DFT results

HSEsol predicts that GdHg$_{16}$Be$_3$PSe$_{19}$ [P1] has a magnetic moment of 0.17 μB per atom.
r²SCAN+rVV10 gives Ca$_2$Pb$_2$Mg$_2$WTeO$_{12}$ [P1] a bulk modulus of 144 GPa.
HSE06 hybrid DFT predicts that rhombohedral GeSe has a calculated least direct gap of 0.75 eV. Experiment gives GeSe (Pnma) a smallest direct gap of 1.15 eV (single crystal, room-temperature absorption).
r2SCAN meta-GGA predicts that the (101) surface plane of TiIrGe [Pnma] has a work function of 4.25 eV.